First-principles data

TM predicts that a Fe-on-vanadium substitution (Fe_V) in vanadium(IV) oxyfluoride (space group No. 9) (1 in 8) has a net spin magnetic moment per cell of 11 μ_B and a largest atomic spin magnetic moment of 4.015 μ_B. DFT (LDA) gives Ga4SeS3 (space group No. 8) an average volume per atom of 21 A^3/atom. AM05 predicts that AgSbSe3 (space group No. 12) has an average volume per atom of 27 A^3/atom. r²SCAN+rVV10+SOC predicts that the (11-20) Pb2SnSTe2 surface (space group No. 156) (8.8 Å film) has a surface energy γ of 0.3 J/m^2. DFT-PBEsol predicts that Ag3Hg (space group No. 221) has a N(E) within ~0.4 eV of E_F of 0.270 states/eV per atom. DD-r²SCANH gives Sr3NBi (space group No. 221) a theoretical width of the largest electronic gap close to E_F of 1.107 eV and a theoretical E_gap (HOMO-LUMO) of 1.107 eV. In experiments on Sr3NBi (Pm-3m), the band gap is 0.89 eV (powder, diffuse reflectance). DFT-r2SCAN gives a neutral vacancy on the S sublattice (V_S) in Al2SSe2 (space group No. 109) (30-atom cell) an average outward displacement of the defect's nearest neighbors of -0.177 Å and a max. displacement of host atoms of 0.194 Å. DFT-r2SCAN gives a neutral Zn vacancy in MgZn4 (space group C2/m) (30-atom cell) a N(E) within ~0.4 eV of E_F of 0.305 states/eV per atom. BEEF-vdW predicts that a neutral Ca-on-Ba antisite defect (Ca_Ba) (next to 2 Ba, 8 Ca and 4 Sr) in Ba5Sr2Ca5 (space group No. 12) (36-atom cell, from the pure elements) (remark: doubtful: it includes the strain energy of another functional's geometry) has a formation enthalpy of 0.2 eV. GAM predicts that the neutral He interstitial (He_i) in Ta3Bi2S6 (space group No. 193) (44-atom cell, from the pure elements) (remark: doubtful: it includes the strain energy of another functional's geometry) has a formation enthalpy of 0.3 eV. MS-PBEl predicts that a freestanding sheet of TaSn2S4Se2 (space group No. 8) (1 layer) has a N(E) within ~0.2 eV of E_F of 0.193 states/eV per atom. DFT (LDA) gives the (001) Ti4Pd4Zn surface (space group No. 139) (7.6 Å film) a work function of 4.4 eV. DFT-PBEsol gives a neutral Si-on-S antisite in Sc3SiS2 (space group Immm) (30-atom cell, from the pure elements) a formation enthalpy of 2.9 eV. HSE06+D3 predicts that InGaSeTe (space group No. 186) has an a-axis lattice constant of 4.052 Å, a unit-cell parameter c of 17.28 Å, a density of 5.285 g/cm3, an average nearest-neighbor distance ⟨d_NN⟩ of 2.638 Å and an average interlayer spacing of 8.642 Å. DFT-PBEsol gives NbMnIrAl (space group No. 216) a ν_VRH of 0.295, a longitudinal sound velocity v_l (polycrystalline) of 6.035 km s⁻¹, a v_t (polycrystal) of 3.254 km s⁻¹ and a θ_D^el of 449.9 K. AM05 gives purple plague (AuAl2) (space group Fm-3m) a N(E) within ~0.4 eV of E_F of 0.298 states/eV per atom. DFT-r2SCAN gives a neutral vacancy on the Te sublattice (V_Te) in La2TeH4 (space group No. 166) (49-atom cell) an average outward displacement of the defect's nearest neighbors of -0.027 Å and a max. displacement of host atoms of 0.096 Å. DFT (LDA) gives a Ga-on-Ta substitution (Ga_Ta) in cubic potassium metatantalate (1 in 8) (remark: doubtful: the moment doesn't fit the electron count, so bands are partly filled on this k-mesh) a theoretical width of the largest electronic gap close to E_F of 1.867 eV and a theoretical E_gap (HOMO-LUMO) of 0.000 eV. In the lab, undoped KTaO3 (cubic perovskite, Pm-3m) shows a band gap of 3.65 eV (77 K, second of two analyses of same data, Faraday effect). DD-r²SCANH gives an Ag-on-Sr substitution (Ag_Sr) (4-fold site) in strontium hafnium oxide (space group No. 63) (1 in 8) a theoretical width of the largest electronic gap close to E_F of 4.233 eV, a theoretical E_gap (HOMO-LUMO) of 2.441 eV, a net spin magnetic moment per cell of 1 μ_B and a largest atomic spin magnetic moment of 0.396 μ_B. As measured, undoped SrHfO3 (cubic perovskite, Pm-3m) has a band gap of 6.1 eV. DFT (LDA) predicts that Pb2Sb2O4ICl (space group No. 38) has a m_e* of 0.31 m₀. DFT-HSE06 gives a neutral vacancy on the Mn sublattice (V_Mn) (next to 3 Ge, 2 Mn and 3 Si) in Mn10Ge3Si3 (space group No. 189) (32-atom cell, from the pure elements) (remark: doubtful: it includes the strain energy of another functional's geometry) a formation enthalpy of 0.1 eV. DFT-r2SCAN gives a neutral Ni vacancy in Ni2AuIn (space group P4/mmm) (32-atom cell) (remark: doubtful: the average over energy may be far from the value at the Fermi level itself, and can even change the other way) a N(E) within ~0.4 eV of E_F of 0.548 states/eV per atom. MACE-MPA-0 (machine-learned potential) gives Zr3ScFeCo3 (space group No. 15) a compression modulus of 126 GPa. DFT-PBEsol predicts that La4PdZn (space group No. 124) has a compression modulus of 43 GPa.